Calculated properties

SnPtS3Se [Cm] was studied in rVV10, where its ΔHf equals -0.44 eV atom⁻¹.
Within DFT-r2SCAN, TiTa2Cr [P4/mmm] is found to have a DOS within ~0.2 eV of EF of 1.421 states/eV per atom and a mean Fermi velocity ⟨vF⟩ of 3.451 10⁵ m/s.
Within HSE12s+SOC, LaCo2SiGe [I4mm] is found to have an atomic volume of 16.3 A^3/atom.
MgCu2SnSe4 [I-4] was studied in SevenNet-0 (machine-learned potential), where its ΔHf equals -0.52 eV atom⁻¹.
TaAlRu4 [F-43m] was studied in r2SCAN+rVV10, where its DOS within ~0.2 eV of EF equals 1.070 states/eV per atom.
Within DFT-HSE06, YPd2Ge2 [I4/mmm] (+0.5% uniaxial deformation along [100]) is found to have an atomic volume of 18.2 A^3/atom.
Within DFT-r2SCAN, Cu4TiTe4 [I-42m] (-0.75% uniaxial strain along [110]) is found to have a strain-induced change in total energy of 0.332 meV per atom and a tension-positive uniaxial stress of -0.600 GPa.
SrMgZrPt2 [I-4m2] was studied in DFT-HSE06, where its bulk modulus B0 equals 87 GPa.
CsKSeF6 [P312] was studied in DFT-PBEsol, where its Voigt–Reuss–Hill shear modulus equals 6.37 GPa, its isotropic Young's modulus in the Voigt–Reuss–Hill (VRH) scheme equals 16.92 GPa, its second-order elastic constant C11 equals 31.91 GPa, its second-order elastic constant C12 equals 20.17 GPa and its second-order elastic constant C13 equals 10.67 GPa.
chromium dioxide [R3m] was studied in DFT (LDA), where its lowest zone-centre optic mode frequency (negative when imaginary) equals 498.0 1/cm.
Within DFT-r2SCAN, eta-AuSn4 [Ccce] (-0.8% uniaxial deformation along [001]) is found to have an atomic volume of 25.4 A^3/atom. In the lab, unstrained AuSn4 (Aea2) shows a volume of 24.84 Å³/atom (diffraction).
FeIr7 [Fm-3m] was studied in DFT-r2SCAN (remark: not the ground state), where its magnetic moment equals 0.54 Bohr magnetons per atom.